Simulation summary

As measured, bulk PbS0.5Se0.5 (alloy, Fm-3m) has a band gap of 0.33 eV (300 K).
Q: What does HSE06 give for the ordered PbS0.5Se0.5 (100) surface [Fmmm] (10.6 Å film)?
A: The calculated E_g is 0.51 eV.

Q: What does HSE06 give for a neutral La monovacancy (next to 1 Ge, 2 P and 3 Te) in La4GePTe2 [P2/m] (32-atom cell, from the pure elements) (remark: doubtful: it includes the strain energy of another functional's geometry)?
A: The formation enthalpy is 4.09 eV.